Lattice constant c: theory against experiment

### Sm2O2Te (I4/mmm)
| source | value | notes |
|---|---|---|
| DFT-PBEsol | 12.66 Å | calculated |
| measured | 12.607 Å | powder X-ray diffraction |
| measured | 12.655 Å | X-ray diffraction |

### Hg2Cd (I4/mmm)
| source | value | notes |
|---|---|---|
| DFT-PBE | 15.07 Å | calculated |
| measured | 8.607 Å | MoSi2 type |

### PuGa2 (P6/mmm)
| source | value | notes |
|---|---|---|
| DFT-PBEsol | 3.259 Å | calculated |
| measured | 4.107 Å | AlB2 type |

### NdOCl (P4/nmm)
| source | value | notes |
|---|---|---|
| DFT-PBEsol | 6.701 Å | calculated |
| measured | 6.782 Å | PbFCl type |
| measured | 6.774 Å | 295 K, powder X-ray diffraction |
| measured | 6.775 Å | PbFCl type, 298 K |
| measured | 6.756 Å | powder X-ray diffraction |

### Hf3Al2 (P42/mnm)
| source | value | notes |
|---|---|---|
| DFT-r2SCAN | 6.887 Å | calculated |
| measured | 6.906 Å | Zr3Al2 type |

### NaPt2Se3 (P63mc)
| source | value | notes |
|---|---|---|
| DFT-PBEsol | 11.36 Å | calculated |
| measured | 11.618 Å | - |

### Ca3RhFeO6 (R-3c)
| source | value | notes |
|---|---|---|
| PBE+U | 10.89 Å | calculated |
| DFT-HSE06 | 10.74 Å | calculated |
| measured | 10.786 Å | powder X-ray diffraction |
| measured | 10.775 Å | K4CdCl6 type |

### Ca2Pd3Ga (R-3m)
| source | value | notes |
|---|---|---|
| DFT-r2SCAN | 12.31 Å | calculated |
| measured | 12.3 Å | single crystal, single-crystal X-ray diffraction |

### β-V2N (P-31m)
| source | value | notes |
|---|---|---|
| DFT-r2SCAN | 4.519 Å | calculated |
| DFT-PBEsol | 4.496 Å | calculated |
| measured | 4.541 Å | β, hexagonal ε-Fe2N type, at nitrogen-rich phase boundary |
| measured | 4.55 Å | β, hexagonal, beta phase, range VN0.37 to VN0.493 |
| measured | 4.568 Å | β |

### HfIr3B4 (P63/m)
| source | value | notes |
|---|---|---|
| DFT-r2SCAN | 3.507 Å | calculated |
| measured | 3.487 Å | - |

### BTe3O3F15 (P63/m)
| source | value | notes |
|---|---|---|
| HSE06+D3 | 9.033 Å | calculated |
| measured | 9.207 Å | diffraction |

### 4H-SnS2 (P63mc)
| source | value | notes |
|---|---|---|
| rVV10 | 11.72 Å | calculated |
| r²SCAN+rVV10 | 11.94 Å | calculated |
| rev-vdW-DF2 | 11.76 Å | calculated |
| measured | 11.812 Å | 4-layer polytype, X-ray diffraction |

### Tb2O2Te (I4/mmm)
| source | value | notes |
|---|---|---|
| DFT-PBEsol | 12.34 Å | calculated |
| measured | 12.451 Å | powder X-ray diffraction |
| measured | 12.454 Å | diffraction |

### YCuSi (P63/mmc)
| source | value | notes |
|---|---|---|
| DFT-PBEsol | 7.481 Å | calculated |
| DFT-r2SCAN | 7.686 Å | calculated |
| measured | 7.448 Å | diffraction |

### Nb3Br8 (R-3m)
| source | value | notes |
|---|---|---|
| DFT-r2SCAN | 40.67 Å | calculated |
| DFT-PBE | 43.62 Å | calculated |
| PBE0 | 43.84 Å | calculated |
| measured | 38.975 Å | β |

### gamma-ZrH (P42/mmc)
| source | value | notes |
|---|---|---|
| DFT-PBE | 5.024 Å | calculated |
| DFT-r2SCAN | 4.96 Å | calculated |
| DFT-PBEsol | 4.984 Å | calculated |
| measured | 4.948 Å | diffraction |
| measured | 4.97 Å | 290 K, quoted from Zuzek et al. |